Computed values

Co₂Ta₉S₆ (space group P6̄2m, #189) by r²SCAN => volume 17.8 Å³/atom; vs lab value: volume = 17.57 Å³/atom (diffraction)